At the LDA level, B2 TiRu [Pm-3m] (at 6 GPa) shows a volume of 13 Å³ per atom. In the lab, TiRu (Pm-3m) at ambient pressure shows a volume of 14.47 Å³/atom (diffraction).